PET-MAD-S 1.6 (machine-learned potential) predicts that BeNi (Pm-3m) (+0.8% biaxial strain in the (001) plane) has a mean atomic volume of 9 Å3/atom.
HSEsol gives HfSSe (#156) (P3m1 configuration, 50% heteroatomic pairs) (remark: doubtful: it includes the strain energy of another functional's geometry) a relative energy vs. the P3m1 ordering with 38% heteroatomic pairs of -2.143 meV/atom.
SevenNet-l3i5 (machine-learned potential) gives ScInGa$_{2}$O$_{6}$ (#146) a lowest Γ-point phonon frequency excluding acoustic modes (imaginary reported as negative) of 139.4 1/cm.
MACE-MPA-0 (machine-learned potential) gives Zr$_{2}$TiTaSi$_{8}$ (#3) a bulk modulus of 163 GPa.
Experimentally, GaSb (F-43m) at ambient pressure has a band gap of 0.68 eV (300 K). GW (G0W0@PBE) predicts that zinc-blende GaSb (F-43m) (at 4 GPa) has a theoretical bandgap of 1.0 eV.
SevenNet-0 (machine-learned potential) predicts that PIN (#38) (remark: without LO-TO splitting) has a maximum zone-center phonon frequency (no LO-TO splitting) of 713 1/cm.
PBEsol predicts that CdCaO$_{2}$ (#115) has a formation enthalpy of -2.0 eV per atom.
In the lab, NiZn (Pm-3m) shows a volume of 12.30 Å³/atom (diffraction). r²SCAN predicts that β-NiZn (Pm-3m) has a mean atomic volume of 12 Å3/atom.
revPBE predicts that a sheet of WMoSe4 (+2.25% uniaxial strain along a shortest lattice vector) has a direction-averaged hole mass m$_{h}$ (harmonic mean) of 0.518 m_0.
PBEsol predicts that ordered HgTe$_{0.5}$S$_{0.5}$ (#123) (P = 1 GPa) has a mean atomic volume of 24 Å3/atom.
LDA predicts that NbMoN2 (P-3m1) (at 5 GPa) has a N(E) within ~0.2 eV of E$_{F}$ of 0.347 states/eV per atom.
PBEsol predicts that SrAl$_{2}$SnO$_{6}$ (#121) has a formation enthalpy of -2.6 eV per atom.
PBE0@PBE predicts that GaB$_{3}$N$_{3}$P (#25) has a theoretical E$_{g}$ (direct) of 3.437 eV.
PET-OMat-S (machine-learned potential) predicts that LaYRu$_{6}$Sn$_{4}$ (#191) has a formation enthalpy of -0.1 eV per atom.
r²SCAN gives FeCo$_{5}$Pd$_{2}$ (#156) a N(E) within ~0.2 eV of E$_{F}$ of 0.845 states/eV per atom, a spin polarization near the Fermi level of -66.45 % and a maximum site-projected spin moment of 2.926 μ_B.
In the lab, LiBSiO4 (I-4) shows a = 4.379, c = 6.778 Å (diffraction). PBEsol predicts that LiBSiO4 (I-4) has a cell length a of 4.407 Å, a lattice constant c of 6.837 Å, a density ρ of 2.747 g/cm³ and a mean nearest-neighbour (NN) spacing of 1.575 Å.
GFN1-xTB (tight binding) predicts that ordered MoS$_{0.75}$SeTe$_{0.25}$ (#6) (remark: doubtful: it relaxed to a cell whose proportions differ from the given one's by over 8%) has a lowest Γ-point phonon frequency excluding acoustic modes (imaginary reported as negative) of 27.15 1/cm.
PBE predicts that α-NaS (P-62m) (at 1 GPa) has a relative volume change of -3.383 %.
LDA gives CaCdSSe (#25) a direction-averaged hole mass m$_{h}$ (harmonic mean) of 1.706 m_0.
PBEsol predicts that AuPdSn$_{2}$ (#164) has a mean atomic volume of 21 Å3/atom.
PBEsol gives BaHgF$_{2}$Cl$_{2}$ (#166) a lowest Γ-point phonon frequency excluding acoustic modes (imaginary reported as negative) of -118.1 1/cm.
PBE predicts that MnSiCO (Cm) has a direction-averaged hole mass m$_{h}$ (harmonic mean) of 1.202 m_0 and a maximum site-projected spin moment of 4.058 μ_B.
In the lab, Ga1.5Al0.5O3 (alloy, monoclinic beta, C2/m) shows a band gap of 5.15 eV (film, XPS energy loss onset). optB88-vdW gives ordered Ga$_{1.5}$Al$_{0.5}$O$_{3}$ (#8) ((001)-plane biaxial strain: +0.8%) a theoretical bandgap of 2.7 eV.
PBEsol predicts that W$_{2}$MoO$_{9}$ (#164) (+2.4% equibiaxial strain in (11$\bar{2}$0), other strain components zero) (remark: doubtful) has a direction-averaged hole mass m$_{h}$ (harmonic mean) of 1.762 m_0.
Measurements on unstrained BaSnO3 (Pm-3m) find a volume of 13.87 Å³/atom (diffraction). PET-OMAD-S (machine-learned potential) gives cubic barium metastannate ((111)-plane biaxial strain: -2%) a mean atomic volume of 14 Å3/atom.
PBEsol gives W2Mo5 (C2/m) (-1.5% uniaxial strain along [001]) a mean atomic volume of 15 Å3/atom.
PBE+D3 gives ordered GaTe$_{0.25}$Se$_{0.5}$S$_{0.25}$ (#160) ((0001)-plane biaxial strain: +1.2%) a direction-averaged hole mass m$_{h}$ (harmonic mean) of 0.175 m_0.
PBEsol gives NiZnInSb (#156) ((0001)-plane biaxial strain: +1.5%) a mean atomic volume of 20 Å3/atom.
WC predicts that CoNi$_{3}$Si$_{8}$ (#65) ((001)-plane biaxial strain: -0.5%) has a mean atomic volume of 13 Å3/atom.
LDA gives GeSi$_{5}$ (#12) a mean atomic volume of 20 Å3/atom.
PBEsol gives ordered NiGe$_{0.5}$Si$_{0.5}$ (#11) (+2.4% [100] uniaxial strain) (remark: doubtful) an E$_{strain}$ of 3.998 meV/atom.
LAK gives Zn5STe4 (R3m) a direction-averaged hole mass m$_{h}$ (harmonic mean) of 0.278 m_0.